Simulation summary

AsSI (C2/m) by r²SCAN+D3(BJ) (remark: without LO-TO splitting) => top zone-centre optical mode 374 cm^-1
MgTa2O6 (P42/mnm), +1.6% uniaxial strain along [110], other dimensions held by HSE06 hybrid DFT (remark: without LO-TO splitting) => top zone-centre optical mode 891 cm^-1
Ta3V2W (Cmmm) by HSE06 hybrid DFT (remark: without LO-TO splitting) => top zone-centre optical mode 252 cm^-1
CaMgRh2O2 (Fmmm) by r2SCAN meta-GGA (remark: without LO-TO splitting) => top zone-centre optical mode 698 cm^-1
double perovskite Ba2ScTaO6 (Fm-3m) by DFT (PBEsol) (remark: without LO-TO splitting) => top zone-centre optical mode 813 cm^-1
RuWO4 (I41md) by MACE-MPA-0 (machine-learned potential) (remark: without LO-TO splitting) => top zone-centre optical mode 656 cm^-1
SnGe2Br6 (C2/m) by rVV10 (remark: without LO-TO splitting) => top zone-centre optical mode 171 cm^-1
LiBa2SbO (P4/mmm) by MACE-MPA-0 (machine-learned potential) (remark: without LO-TO splitting) => top zone-centre optical mode 244 cm^-1
BeZn4S4Te (R3m), -3.6% uniaxial strain along [11-20] by HSE06 hybrid DFT (remark: without LO-TO splitting) => top zone-centre optical mode 604 cm^-1
SrCu2Sn2 (C2/m) by DFT (PBEsol) (remark: without LO-TO splitting) => top zone-centre optical mode 210 cm^-1
HfAuGa (F-43m) by DFT (PBEsol) (remark: without LO-TO splitting) => top zone-centre optical mode 176 cm^-1
Sc5Co4Pd (P4/mmm) by r2SCAN meta-GGA (remark: doubtful: the cells may be in different spin or electronic states, so their differences needn't come from the stated change; without LO-TO splitting) => top zone-centre optical mode 322 cm^-1
ordered Ba0.2Ca0.8O (C2/m) by DFT (PBEsol) (remark: without LO-TO splitting) => top zone-centre optical mode 470 cm^-1
Ba2CoSbO6 (Fm-3m) by DFT (PBEsol) (remark: not the ground state; without LO-TO splitting) => top zone-centre optical mode 658 cm^-1
WPtHg (P4/nmm), keeping the WPtAg lattice by DFT (PBEsol) (remark: without LO-TO splitting) => top zone-centre optical mode 229 cm^-1
V5Pd (Cmmm), -2.25% uniaxial strain along [001], other dimensions held by HSE06 hybrid DFT (remark: without LO-TO splitting) => top zone-centre optical mode 315 cm^-1
double perovskite Ba2ScNbO6 by HSE06 hybrid DFT (remark: without LO-TO splitting) => top zone-centre optical mode 811 cm^-1
Ba2ScRuO6 (Fm-3m) by HSE06 hybrid DFT (remark: not the ground state; without LO-TO splitting) => top zone-centre optical mode 781 cm^-1
ordered Ge0.125Si0.875 (Cm), biaxially strained by -0.8% in the (001) plane by PET-OMAD-S (machine-learned potential) (remark: without LO-TO splitting) => top zone-centre optical mode 504 cm^-1
TaNb2V2N5 (P3m1) by SevenNet-l3i5 (machine-learned potential) (remark: without LO-TO splitting) => top zone-centre optical mode 725 cm^-1
1T-PtS2, shear strain of +2.25% between the [1-100] and [0001] directions by GFN1-xTB (tight binding) (remark: doubtful: it relaxed to a cell whose proportions differ from the given one's by over 8%; without LO-TO splitting) => top zone-centre optical mode 315 cm^-1; vs measured: PtS2 (P-3m1): highest zone-centre phonon = 343 cm⁻¹ (film, Raman)
SiSSe (I212121) by DFT (PBEsol) (remark: without LO-TO splitting) => top zone-centre optical mode 526 cm^-1
HfTe2 (P63mc), (0001) biaxial strain, ε_∥ = +2%, ε_⊥ = 0 by rVV10 (remark: without LO-TO splitting) => top zone-centre optical mode 168 cm^-1
RbLiWO4 (I-4) by PET-OMat-S (machine-learned potential) (remark: without LO-TO splitting) => top zone-centre optical mode 900 cm^-1